AuGaCl4 (I-4, tetragonal); WC; average electron effective mass 0.45 m_0
Ca5MgIr2O12 (P1, triclinic); PBEsol; heat of formation -2.17 eV atom⁻¹
CuIn3As2Se2 (P-4m2, tetragonal); PBEsol; incompressibility 59 GPa
Na2ZnBr4 (Cmmm, orthorhombic); MGGAC (remark: doubtful); hole eff. mass (directional harmonic avg.) 1.357 m_0
FrK2AgAu2Bi2 (C2/m, monoclinic); PET-MAD-S 1.6+D3(BJ) (machine-learned potential); heat of formation -0.39 eV atom⁻¹
Sr2Pb4O4BrCl3 (P1), -2% biaxial strain in the (001) plane; r²SCAN+rVV10; average electron effective mass 0.58 m_0
ordered Cd0.75Zn0.25S0.25Te0.75 (R3m, rhombohedral); LDA (remark: doubtful: it includes the strain energy of another functional's geometry); heat of formation -0.38 eV atom⁻¹
Rb2FeF5 (P4/mmm), +1.5% uniaxial strain along [001]; HSE06; highest spin moment of any atom 4.317 Bohr magnetons; strain energy per atom 1.072 meV per atom; tension-positive uniaxial stress 1.262 GPa [measured: unstrained Rb2FeF5 (Pnma): ordered moment = 3.5 μB (for Fe, 0 K, neutron diffraction)]
HgMnSSe (Cm); HSE06; volume 26.0 A^3/atom
KNaNb2S6 (Cm); PBEsol (remark: doubtful: the gap is so narrow that the bands may be crossed or inverted); calculated lowest direct bandgap 0.065 eV
Nb2Mo3N5 (P-6m2, hexagonal); r2SCAN; calculated energy band gap 0.00 eV
scandium dioxide (ScO2) (C2/m, monoclinic), -1.2% equibiaxial strain in (001); BLYP; average electron effective mass 1.50 m_0
La6Co2Pd (P-31m, trigonal), ordered P-31m structure with 67% unlike-atom pairs; AM05; DOS within ~0.4 eV of E_F 1.079 states/eV per atom
Ba2Hf2ZrO8 (C2/m); PBEsol (remark: doubtful); hole eff. mass (directional harmonic avg.) 2.868 m_0
XeCl4 (I4/m, tetragonal), at a pressure of 4 GPa; HSE06+D3(BJ); volume 27.0 A^3/atom
LaScWO6 (P312, trigonal), keeping the LaAlWO6 lattice; G0W0+BSE (remark: doubtful); electron–hole binding energy of the lowest direct excitonic state 0.920 eV; first bright exciton energy E_X 4.789 eV; refractive index n at 589 nm with electron-hole interaction 2.203
HfPdNi2Si4 (Pm), +2.4% uniaxial strain along [001], other dimensions held; PBEsol; DOS within ~0.2 eV of E_F 0.456 states/eV per atom; strain energy per atom 3.704 meV per atom; tension-positive uniaxial stress 3.630 GPa
C16H11BrO (P1, triclinic); r²SCAN+D3(BJ); ρ 1.676 g/cm^3; ⟨d_NN⟩ 1.174 Å; lattice parameter a 3.859 Å; b 6.466 Å; lattice parameter c 12.29 Å; average distance from the Br site to its first coordination shell 1.896 Å
COS (R3m), at 3 GPa; HSE06+BSE; electron–hole binding energy of the lowest direct excitonic state 2.892 eV; first bright exciton energy E_X 4.931 eV; refractive index n at 589 nm with electron-hole interaction 1.941 [measured: COS (R3m): refractive index = 1.574 (film, at 670 nm, 50 K, two-angle laser interferometry)]
Fe5CoNi (Cm, monoclinic), (100)-plane biaxial strain: -4.5%, cell clamped out of plane; MEAM (force field); strain energy per atom 71.29 meV per atom; half-trace of the in-plane stress tensor (compression negative) -24.57 GPa
Au6CdBi (Pmm2, orthorhombic); PBEsol; volume 18.7 A^3/atom
lead(II) metasilicate (PbSiO3) (Pmmn, orthorhombic); r²SCANh; lowest photon energy hν with α ≥ 10 μm⁻¹ 5.145 eV; R at 589 nm 11.88 %; refractive index at 589 nm 2.052; k (589 nm) 0.000; refractive index at 193 nm 2.529; k (193 nm) 1.046 [measured: PbSiO3 (monoclinic): refractive index = 1.961 (at 589 nm, anisotropic crystal)]
TiMo3W2PtIr (Pm, monoclinic); r²SCAN+SOC (remark: doubtful: it includes the strain energy of another functional's geometry); heat of formation -0.20 eV atom⁻¹
InGa2Sb3N6 (Amm2, orthorhombic); WC; DOS within ~0.4 eV of E_F 0.189 states/eV per atom
1T-zirconium(IV) telluride (P-3m1, trigonal), under uniaxial strain of +1% in the [11-20] direction; LDA; DOS within ~0.2 eV of E_F 0.312 states/eV per atom; average Fermi velocity 4.287 10⁵ m/s
Au3Ni4In2 (C2/m), +1% biaxial strain in the (001) plane; r2SCAN; d_max from In to its first coordination shell 2.912 Å; relative change in the (001) interplanar spacing -1.041 %
Mn3Ga (P63/mmc, hexagonal); rMGGAC (remark: not the ground state; doubtful: the cells may be in different spin or electronic states, so their differences needn't come from the stated change); DOS within ~0.2 eV of E_F 0.871 states/eV per atom; spin polarisation near the Fermi level 24.21 %; highest spin moment of any atom 2.882 Bohr magnetons [measured: Mn3Ga (I4/mmm): ordered moment = 3 μB (powder, for Mn, neutron diffraction)]
CoPt3Ni3 (Imm2, orthorhombic); r²SCAN-L; calculated energy band gap 0.00 eV
ordered Hf0.5Zr0.5Fe2 (F-43m, cubic), under uniaxial strain of -2% in the [001] direction; PBEsol; DOS within ~0.2 eV of E_F 0.887 states/eV per atom; spin polarisation near the Fermi level -16.46 %; highest spin moment of any atom 1.674 Bohr magnetons; magneto-crystalline anisotropy energy per atom (positive values indicate an easy axis) -0.022 meV per atom; magnetocrystalline anisotropy energy density (positive for an easy axis) -0.265 MJ/m³; orbital moment m_orb of the most strongly magnetic element 0.050 Bohr magnetons
NiInSn (F-43m, cubic); HSE06; volume 19.4 A^3/atom
Hf3VCo2Ge3 (Amm2); rSCAN; DOS within ~0.2 eV of E_F 0.743 states/eV per atom
InPb2 (I4/mmm, tetragonal); r2SCAN; DOS within ~0.2 eV of E_F 0.490 states/eV per atom